ZrHf₂S₅Se, 2D sheet; DFT (PBE); electron affinity (EA): 5.1 eV
tetragonal Pb₄HgCo (I422, #97); SevenNet-0 (machine-learned potential); bulk modulus B: 49 GPa
cubic TaFeLaNaO₆ (F4̄3m, #216), at 9 GPa; DFT (PBEsol) (remark: doubtful); spin polarisation near the Fermi level: -99.99 %; largest local magnetic moment (spin contribution): 0.900 μB
YSc2N3 (P-3m1); PET-OMAD-S (machine-learned potential); mean atomic volume: 12 Å³ per atom
monoclinic Ge₅C₃ (Cm, #8); DFT (PBEsol); shortest Ge–neighbor distance in the first coordination shell: 1.977 Å; distance from germanium to the furthest atom in its first coordination sphere: 2.402 Å
w-BN (P6₃mc, #186), +1.6% biaxial strain in the (11-20) plane, other dimensions held; GW (G0W0@PBE); calculated electronic band gap: 6.7 eV; vs experiment: unstrained BN (hexagonal, P63/mmc): band gap = 5.97 eV (single crystal)
α-SnSe (Pnma, #62); rVV10; length of lattice vector a: 11.92 Å; unit cell dimension b: 4.258 Å; lattice parameter c: 4.547 Å; mass per unit volume: 5.689 g/cm³; mean nearest-neighbour (NN) spacing: 2.813 Å; shortest Sn–neighbor distance in the first coordination shell: 2.813 Å; vs experiment: a = 11.502, b = 4.153, c = 4.443 Å (alpha-SnSe, GeS type, orthorhombic Pnma, Pnma setting, powder x-ray diffraction, on the paper's own axes), density = 6.17 g/cm³ (273 K)
cubic CdCo₃N (Pm3̄m, #221); WC; calculated electronic band gap: 0.0 eV